{"formula": "Be3Ga2B2S9", "sg": "P1", "xc": "DFT-r2SCAN", "cell volume per atom [Å3/atom]": 16.6}
{"formula": "trigonal CaOSZn", "sg": "P3m1, No. 156", "xc": "r²SCANh", "cell volume per atom [Å3/atom]": 17.2}
{"formula": "Au4P2S6", "sg": "P1", "xc": "optB86b-vdW", "cell volume per atom [Å3/atom]": 21.7}
{"formula": "Na2CrO4", "sg": "Fd-3m", "xc": "r²SCAN+U", "cell volume per atom [Å3/atom]": 12.3, "expt.": "Na2CrO4 (Cmcm): volume 13.84 Å³/atom (diffraction)"}
{"formula": "orthorhombic CdNa₂Se₂", "sg": "Cmc2₁, No. 36", "xc": "r²SCAN+rVV10", "cell volume per atom [Å3/atom]": 24.6}
{"formula": "orthorhombic Al₁₂Ba₅", "sg": "Immm, No. 71", "xc": "DFT-PBE", "cell volume per atom [Å3/atom]": 28.9}
{"formula": "rhombohedral BCu₃S₃", "sg": "R3c, No. 161", "xc": "DFT-HSE06", "cell volume per atom [Å3/atom]": 17.2}
{"formula": "HfTaVB6", "sg": "P63/mmc", "xc": "DFT-r2SCAN", "cell volume per atom [Å3/atom]": 9.0}
{"formula": "tetragonal Au₃Ga₅Y₂", "sg": "P-4m2, No. 115", "xc": "DFT-r2SCAN", "cell volume per atom [Å3/atom]": 19.3}
{"formula": "Ba2BiF", "sg": "P4/nmm", "xc": "DFT-r2SCAN", "cell volume per atom [Å3/atom]": 33.7}
{"formula": "tetragonal CsMg₄PSb₂", "sg": "P4/mmm, No. 123", "xc": "r²SCAN+rVV10", "cell volume per atom [Å3/atom]": 29.0}
{"formula": "triclinic Co₂CrLiO₄", "sg": "P-1, No. 2", "xc": "r²SCAN+U", "cell volume per atom [Å3/atom]": 9.2}
{"formula": "cubic CuInMgPt", "sg": "F-43m, No. 216", "xc": "DFT-r2SCAN", "cell volume per atom [Å3/atom]": 16.2}
{"formula": "orthorhombic FMn₃O₄", "sg": "Cmcm, No. 63", "xc": "r²SCAN+U", "cell volume per atom [Å3/atom]": 12.0}
{"formula": "cubic Ca₃Ge₄Pt₄", "sg": "I-43m, No. 217", "case": "no spin", "xc": "DFT-r2SCAN", "cell volume per atom [Å3/atom]": 20.9}
{"formula": "hexagonal NiO₃Sr", "xc": "DFT-PBEsol", "cell volume per atom [Å3/atom]": 11.7}
{"formula": "tetragonal Au₅Cs₃Zn", "sg": "P4/mmm, No. 123", "case": "no spin", "xc": "DFT-PBE", "cell volume per atom [Å3/atom]": 45.0}
{"formula": "tetragonal Ga₃Y₄", "sg": "P4/mmm, No. 123", "xc": "DFT-r2SCAN", "cell volume per atom [Å3/atom]": 25.3}
{"formula": "monoclinic B₂CuLiNi₂", "sg": "P2₁, No. 4", "xc": "DFT-r2SCAN", "cell volume per atom [Å3/atom]": 9.8}
{"formula": "MgF2·4H2O", "sg": "P21/c", "xc": "r²SCAN+D3", "cell volume per atom [Å3/atom]": 8.3}
{"formula": "V3TeI7", "sg": "Cm", "xc": "r²SCAN+U+rVV10", "cell volume per atom [Å3/atom]": 33.2}
{"formula": "cubic Fe₄LuTh", "sg": "F-43m, No. 216", "xc": "DFT-r2SCAN", "cell volume per atom [Å3/atom]": 16.4}
{"formula": "tetragonal BrCa₂FeO₃", "sg": "P4/nmm, No. 129", "xc": "DFT-r2SCAN", "cell volume per atom [Å3/atom]": 15.8}
{"formula": "hexagonal HfNiS₂", "sg": "P6₃mc, No. 186", "xc": "DFT-r2SCAN", "cell volume per atom [Å3/atom]": 16.7}